PET-OMAD-S (machine-learned potential) run on ordered Ca0.5Sr0.5SnO3 in P4/mmm, No. 123, P = 8 GPa (remark: without LO-TO splitting) finished: top zone-centre optical mode = 867 cm^-1
rVV10 run on Ge1 Se2 Zn1 in P4mm, No. 99 (remark: without LO-TO splitting) finished: top zone-centre optical mode = 199 cm^-1
MACE-MPA-0 (machine-learned potential) run on Ba4 O12 Sn1 Zr3 in P4/mmm, No. 123 (remark: without LO-TO splitting) finished: top zone-centre optical mode = 706 cm^-1
PET-OMAD-S (machine-learned potential) run on Be3ZnS2Se2 in I4/mmm (remark: without LO-TO splitting) finished: top zone-centre optical mode = 373 cm^-1
EAM (force field) run on L10 FeNi, -3% strain along [110], no Poisson relaxation (remark: without LO-TO splitting) finished: top zone-centre optical mode = 567 cm^-1
DFT-PBEsol run on cubic LuH2 (remark: without LO-TO splitting) finished: top zone-centre optical mode = 1208 cm^-1 [measured: highest zone-centre phonon = 1200 cm⁻¹ (powder, Raman spectroscopy)]
rigid-ion Morse (force field) run on Mg2Zn5O7 in R3m (remark: without LO-TO splitting) finished: top zone-centre optical mode = 704 cm^-1
MACE-MPA-0 (machine-learned potential) run on ordered Si0.5Ge0.5 in I-4m2, No. 119, +3% axial strain in the [110] direction (remark: without LO-TO splitting) finished: top zone-centre optical mode = 410 cm^-1 [measured: Si0.5Ge0.5 (diamond-type random alloy, Fd-3m): highest zone-centre phonon = 490 cm⁻¹ (film, 300 K, Raman scattering)]
DFT (LDA) run on wurtzite AlN in P63mc, No. 186 (remark: without LO-TO splitting) finished: top zone-centre optical mode = 732 cm^-1 [measured: AlN (F-43m): highest zone-centre phonon = 646 cm⁻¹ (film, infrared spectroscopic ellipsometry)]
DFT-PBE run on α-CsCl (remark: without LO-TO splitting) finished: top zone-centre optical mode = 75 cm^-1 [measured: CsCl (Pm-3m): highest zone-centre phonon = 101 cm⁻¹ (film, far-infrared transmission)]
DFT-PBEsol run on fluorite-type Al2Cu (remark: without LO-TO splitting) finished: top zone-centre optical mode = 286 cm^-1
DFT-PBEsol run on InAlAsSb in Pmm2 (remark: without LO-TO splitting) finished: top zone-centre optical mode = 323 cm^-1
DFT-PBE run on α-quartz BeF2 (remark: without LO-TO splitting) finished: top zone-centre optical mode = 840 cm^-1
DFT-PBE run on As3 Ga1 In2 in Imm2, No. 44 (remark: without LO-TO splitting) finished: top zone-centre optical mode = 239 cm^-1
DFT-PBE run on rutile SnO2 in P42/mnm, No. 136, +1.5% strain along [001], no Poisson relaxation (remark: without LO-TO splitting) finished: top zone-centre optical mode = 691 cm^-1 [measured: unstrained SnO2 (rutile, P42/mnm): highest zone-centre phonon = 779.2 cm⁻¹ (powder, Raman)]
DFT-PBE run on ordered RbKSe1.5S1.5 in Cm, No. 8 (remark: without LO-TO splitting) finished: top zone-centre optical mode = 431 cm^-1
MACE-MPA-0 (machine-learned potential) run on ordered CaZr0.5Ti0.5O3 in Fm-3m, No. 225 (remark: without LO-TO splitting) finished: top zone-centre optical mode = 860 cm^-1
WC run on LaH2F in P6/mmm (remark: without LO-TO splitting) finished: top zone-centre optical mode = 1148 cm^-1
DFT-PBE run on hcp Sc in P63/mmc, No. 194 (remark: without LO-TO splitting) finished: top zone-centre optical mode = 228 cm^-1 [measured: highest zone-centre phonon = 230.5 cm⁻¹ (inelastic neutron scattering)]
PET-MAD-S 1.6 (machine-learned potential) run on Ge2Si in C2/m, -0.5% biaxial strain in the (001) plane (remark: without LO-TO splitting) finished: top zone-centre optical mode = 462 cm^-1
PET-OMAD-S (machine-learned potential) run on Mg3 N3 V1 in Cmcm, No. 63 (remark: without LO-TO splitting) finished: top zone-centre optical mode = 841 cm^-1
MACE-MPA-0 (machine-learned potential) run on Be3 O4 Zn1 in Amm2, No. 38, +0.75% axial strain in the [010] direction (remark: without LO-TO splitting) finished: top zone-centre optical mode = 875 cm^-1
rigid-ion Morse (force field) run on cubic perovskite BaTiO3 (remark: without LO-TO splitting) finished: top zone-centre optical mode = 644 cm^-1 [measured: BaTiO3 (P4mm): highest zone-centre phonon = 519 cm⁻¹ (polycrystal, Raman)]
WC run on ordered PbZr0.5Ti0.5O3 in P4/mmm, No. 123 (remark: without LO-TO splitting) finished: top zone-centre optical mode = 749 cm^-1